DFT results

PBE run on trigonal MgZnO₂ in P3m1 finished: volume = 12.3 Å³ per atom
LDA run on orthorhombic SiGe in Pmm2, (001) biaxial strain, ε = +1.5% finished: volume = 21.3 Å³ per atom
r²SCAN run on rhombohedral Bi₅Sb₃ in R3m, -0.8% [112̄0] uniaxial strain finished: volume = 34.9 Å³ per atom
PBE run on cubic CuAl₃ in Pm3̄m finished: volume = 15.2 Å³ per atom
PBE run on rhombohedral VNbCN in R3m, (0001) biaxial strain, ε = -2.4% finished: volume = 9.8 Å³ per atom
PBEsol run on Si2CGe in Cm, -2% biaxial strain in the (010) plane finished: volume = 14.8 Å³ per atom
PBE run on LiTaO3 in P4/mbm finished: volume = 11.6 Å³ per atom [measured: LiTaO3 (R3c): volume = 10.57 Å³/atom (293 K, diffraction)]
r²SCAN run on rhombohedral SnGe₅N₈ in R3̄m finished: volume = 10.5 Å³ per atom
LDA run on NaLaSn2O6 in Fm-3m, at 5 GPa finished: volume = 12.4 Å³ per atom
LDA run on monoclinic TaPtS₄ in P2/m finished: volume = 18.4 Å³ per atom
PBEsol run on rhombohedral Ba₂STe in R3̄m, (0001) biaxial strain, ε = -1.5% finished: volume = 36.0 Å³ per atom
MACE-MPA-0 (machine-learned potential) run on cubic NiSc in Pm3̄m, (001) biaxial strain, ε = -3% finished: volume = 15.4 Å³ per atom [measured: unstrained NiSc (Pm-3m): volume = 15.94 Å³/atom (diffraction)]
PBE run on skutterudite EuOs₄Sb₁₂, +1% [111] uniaxial strain finished: volume = 24.8 Å³ per atom
PBEsol run on monoclinic PtPd₂CoSi₄ in Pm finished: volume = 13.8 Å³ per atom
LDA run on cubic CoAl in P2₁3, +1% [001] uniaxial strain finished: volume = 11.5 Å³ per atom
PBE+D3(BJ) run on monoclinic SnZnO₂ in Cm finished: volume = 16.3 Å³ per atom